r2SCAN predicts that rhombohedral potassium niobate in R3m (-0.8% strain applied along the [112̄0] axis) has a calculated band gap of 2.65 eV.
revPBE predicts that GaCuK₂H₆ in Fm3̄m (at 3 gigapascals) has a volume of 10.9 Å³/atom.
PBE gives Cu₃YBa₂O₈ in P4/mmm (-3% equibiaxial strain in (001)) (remark: doubtful) a density of states within about 0.4 eV of the Fermi level of 0.499 states/eV per atom.
PW91 predicts that Rh₂LiSi₂ in P4/mbm has a density of states within about 0.2 eV of the Fermi level of 0.239 states/eV per atom.
PBEsol gives TaNbP2 in Pmm2 (+1.8% shear strain between [001] and [010]) a mean distance to the nearest neighbour of 2.499 Å, a shortest distance from P to its first shell of neighbours of 2.498 Å and a longest distance from P to its first shell of neighbours of 2.546 Å.
PBE predicts that SnMn₆GeC₂ in P4/mmm (+2% strain applied along the [001] axis) has a density of states within about 0.2 eV of the Fermi level of 0.783 states/eV per atom, a spin polarisation near the Fermi level of -39.44 %, a largest spin moment on one atom of 1.645 μB and an energy relative to the unstrained cell of 4.689 meV/atom.
When ZrN (Fm-3m) is measured, the density is 7.32 g/cm³ (fcc) and a = 4.56 Å (cubic, 298 K). PBEsol gives rock-salt zirconium nitride a density of 7.450 g/cm³, a mean distance to the nearest neighbour of 2.272 Å, a lattice constant a of 4.544 Å and a mean distance from the Zr site to its 6 nearest neighbours of 2.272 Å.
PBEsol gives AlRuTi₂O₆ in C2/m (at 12 gigapascals) (remark: doubtful) a largest spin moment on one atom of 0.852 μB.
LDA predicts that Pb₃GeTe₄ in Cm (at 3 gigapascals) has a calculated smallest direct gap of 0.523 eV.
PBEsol gives Y2CO in R-3m (remark: doubtful) a density of states within about 0.2 eV of the Fermi level of 0.127 states/eV per atom.
PBE predicts that AlCo₈Ta₃ in C2/m (at 4.5 gigapascals) has a lattice constant a of 8.756 Å, a lattice constant b of 5.309 Å, a lattice constant c of 6.750 Å, a density of 11.92 g/cm³, a mean distance to the nearest neighbour of 2.466 Å and a shortest distance from Ta to its first shell of neighbours of 2.503 Å.
PBE gives a sheet of CrTaSe4 a magnetic moment of 0.43 μB/atom.
SevenNet-0+D3(BJ) (machine-learned potential) predicts that AlPb2NbO6 in Pmm2 (remark: without LO-TO splitting) has a highest zone-center phonon of 679 cm-1.
MACE-MPA-0+D3(BJ) (machine-learned potential) predicts that Sn₃HfS₈ in C2/m has a bulk modulus of 45 GPa.
As measured, unstrained SiO2 (P42/mnm) has an optical gap of 8.75 eV (single crystal, 290 K, optical absorption threshold). HSE06 predicts that α-cristobalite silica in P4₃2₁2 (+4.5% shear, axes [001] and [100]) has a calculated smallest direct gap of 7.503 eV.
PBEsol predicts that InScY₂N₄ in R3m (+1.2% equibiaxial strain in (112̄0)) has a hole mass (harmonic mean over directions) of 0.430 m_e, an energy relative to the unstrained cell of 4.154 meV/atom and a mean in-plane stress, positive in tension of 4.343 GPa.
r2SCAN gives CsSrBr3 in Pnma a formation energy of -2.40 eV/atom.
PBEsol predicts that TiVHf₂Si₄ in Pm has a volume of 15.3 Å³/atom.
AM05 gives RbCsI₂ in P4/mmm a formation energy of -1.54 eV/atom.
PBE predicts that W₂TeO₉ in Cmmm (-1.2% strain applied along the [100] axis) has a calculated smallest direct gap of 1.419 eV.
PBE predicts that Mg₅CdO₆ in P3m1 (at 8 gigapascals) has a volume of 12.1 Å³/atom.
SevenNet-l3i5 (machine-learned potential) predicts that Mg₆S₅Te in P3m1 (remark: without LO-TO splitting) has a highest zone-center phonon of 379 cm-1.
When SiC (P63mc) is measured, the band gap is 2.9 eV (6H, 298 K). HSE06@PBE gives 6H-SiC in P63mc (started as P63mc) a calculated band gap of 2.93 eV.
PBEsol predicts that NbTaSc₂Se₆ in R3 (+3% equibiaxial strain in (0001)) has a density of states within about 0.2 eV of the Fermi level of 0.579 states/eV per atom.
Measurements on MnKAs (P4/nmm) find an ordered moment of 4.03 μB (powder, for Mn, 14 K, neutron diffraction). r2SCAN gives MnKAs in P4/nmm a shear modulus (Hill average) of 20.86 GPa, a Young's modulus (Hill average) of 50.76 GPa, a largest spin moment on one atom of 4.033 μB, a Poisson's ratio (Hill average) of 0.216 and a longitudinal speed of sound in a polycrystal of 3.904 km/s.
PBE+D4 gives Sb4S2TeSeI4 in Pm a volume of 31.2 Å³/atom.
PBE predicts that Ti₂Sb in I4/mmm has a formation energy of -0.47 eV/atom.
PBEsol gives Co2Pd in P-3m1 (-0.75% uniaxial strain along [0001]) a density of states within about 0.2 eV of the Fermi level of 0.885 states/eV per atom, a mean Fermi velocity of 3.646 10⁵ m/s, a spin polarisation near the Fermi level of -62.94 % and a largest spin moment on one atom of 1.789 μB.
HSE06@PBE gives HfZrSnS6 in P3m1 a calculated smallest direct gap of 2.506 eV.
When LiNbO3 (R3c) is measured, the volume is 10.62 Å³/atom (293 K, diffraction). PBE gives ferroelectric LiNbO3 in R3c a volume of 10.9 Å³/atom.
PBEsol gives Ta₄ZrC₅ in R3̄m (+1.5% equibiaxial strain in (0001)) a density of states within about 0.2 eV of the Fermi level of 0.277 states/eV per atom, an energy relative to the unstrained cell of 8.932 meV/atom and a mean in-plane stress, positive in tension of 8.712 GPa.
PBE predicts that ScMnGa3 in P4/mmm has a magnetic moment of 0.16 μB/atom.